CuAsTe2 (R-3m) by SevenNet-0 (machine-learned potential) → bulk modulus B0 66 GPa
HGaO2 (Pmn21), constrained to the HAlO2 lattice by PET-OMAD-S (machine-learned potential) (remark: doubtful) → bulk modulus B0 301 GPa
Hf4S7Te (R3m) by MACE-MPA-0 (machine-learned potential) → bulk modulus B0 38 GPa
tin monophosphide (I4mm) by PBEsol → bulk modulus B0 68 GPa
YB6 (Pm-3m) by PET-MAD-S 1.6 (machine-learned potential) → bulk modulus B0 164 GPa [experiment: bulk modulus = 165.9 GPa (cubic CaB6-type, 300 K, synchrotron X-ray diffraction in diamond anvil cell)]
Hf2TiNbO8 (P2) by CHGNet 0.3.0 (machine-learned potential) → bulk modulus B0 144 GPa
In3Ga3PAs5 (Pmm2) by PET-OMat-S (machine-learned potential) → bulk modulus B0 54 GPa
ZB gallium arsenide by r²SCAN → bulk modulus B0 73 GPa [experiment: bulk modulus = 75.3 GPa (zincblende)]